Simulation summary

Task: estimate the HSE06@PBE result for tetragonal GaAl<sub>2</sub>BN<sub>4</sub> (space group I-42m) (-0.8% biaxial strain in the (100) plane).
Answer: computed min. direct gap 4.287 eV

Q: What does HSE06@PBE give for rutile GeO<sub>2</sub> (at 3 GPa)?
A: The computed min. direct gap is 3.575 eV.
Experimentally, GeO2 (rutile, P42/mnm) at ambient pressure has a band gap of 4.68 eV (10 K, optical absorption).

Task: estimate the HSE06@PBE result for tetragonal MgZn<sub>2</sub>Se<sub>3</sub> (space group I-4m2) (on the lattice of MgZn2S3).
Answer: computed min. direct gap 3.399 eV

Q: What does HSEsol give for zinc-blende CdSe (space group F-43m)?
A: The computed min. direct gap is 1.415 eV.
Experiment gives it a band gap of 1.7 eV (sphalerite, 300 K, direct).

Task: estimate the GW (G0W0@PBE) result for AgNCO (space group R3m).
Answer: computed min. direct gap 3.667 eV

Q: What does GGA-PBEsol give for rock-salt BaTe?
A: The computed min. direct gap is 1.786 eV.

Q: What does r²SCAN give for hexagonal CdS?
A: The computed min. direct gap is 1.524 eV.
Measurements on it find a band gap of 2.4 eV (295 K).

Task: estimate the HSEsol result for BeTe (space group F-43m).
Answer: computed min. direct gap 4.471 eV
Experiment gives it a smallest direct gap of 4.2 eV.

Q: What does GGA-PBE give for cubic perovskite CsHgF3 (space group Pm-3m)?
A: The computed min. direct gap is 2.860 eV.

Q: What does mBJ give for alpha-quartz SiO2 (space group P3121)?
A: The computed min. direct gap is 8.617 eV.
Experiment gives SiO2 (P42/mnm) an optical gap of 8.75 eV (single crystal, 290 K, optical absorption threshold).

Q: What does GW (G0W0@PBE) give for hexagonal diamond Si (space group P63/mmc)?
A: The computed min. direct gap is 1.650 eV.
Experiment gives Si (phase not stated) a smallest direct gap of 3.4 eV (4.2 K, at the Γ point).

Q: What does GW (G0W0@PBE) give for antifluorite Li2Te (space group Fm-3m) (+2.4% uniaxial strain along [111], other dimensions held)?
A: The computed min. direct gap is 4.463 eV.

Q: What does mBJ give for rhombohedral BeZnSeTe (space group R3m) (-2% biaxial strain in the (0001) plane)?
A: The computed min. direct gap is 2.726 eV.

Task: estimate the GW (G0W0@PBE) result for rock-salt MgS (+1.5% shear strain between [110] and [001]).
Answer: computed min. direct gap 5.152 eV

Q: What does r²SCAN give for PtS (space group P42/mmc) (-1.5% biaxial strain in the (001) plane)?
A: The computed min. direct gap is 0.650 eV.
Measurements on unstrained PtS (P42/mmc) find a band gap of 0.64 eV (thermal gap).

Q: What does GGA-PBEsol give for ScInN2 (space group R-3m) (+3.6% shear strain between [0001] and [1-100])?
A: The computed min. direct gap is 2.551 eV.

Task: estimate the GW (G0W0@PBE) result for wurtzite ZnS (space group P63mc) (+2.25% biaxial strain in the (0001) plane).
Answer: computed min. direct gap 3.325 eV
In experiments on unstrained ZnS (2H, P63mc), the band gap is 3.91 eV (2 K, gap at Gamma).

Task: estimate the HSE06@PBE result for zinc-blende AlAs (space group F-43m).
Answer: computed min. direct gap 2.756 eV
In the lab, AlAs (F-43m) shows a smallest direct gap of 3.13 eV.

Q: What does GGA-PBEsol give for tetragonal GaBP<sub>2</sub> (space group P-4m2) (on the lattice of GaBAs2)?
A: The computed min. direct gap is 0.913 eV.

Task: estimate the DFT-LDA result for trigonal ZnSiN<sub>2</sub> (space group P3m1).
Answer: computed min. direct gap 0.853 eV

Q: What does BLYP give for Cs<sub>2</sub>AgBiCl<sub>6</sub> double perovskite (space group Fm-3m)?
A: The computed min. direct gap is 2.696 eV.

Task: estimate the r2SCAN+SOC result for tetragonal BaCu<sub>2</sub>Se<sub>2</sub> (space group I4/mmm) (-1.5% biaxial strain in the (001) plane).
Answer: computed min. direct gap 0.589 eV
As measured, unstrained BaCu2Se2 (Pnma) has a band gap of 1.63 eV (diffuse reflectance).

Task: estimate the GW (G0W0@PBE) result for zinc-blende GaAs (space group F-43m) (+2.4% biaxial strain in the (001) plane).
Answer: computed min. direct gap 0.938 eV
In experiments on unstrained GaAs (zincblende, F-43m), the band gap is 1.43 eV.

Task: estimate the PBE0@PBE result for cubic MgAl<sub>2</sub>Se<sub>4</sub> (space group Fd-3m).
Answer: computed min. direct gap 3.319 eV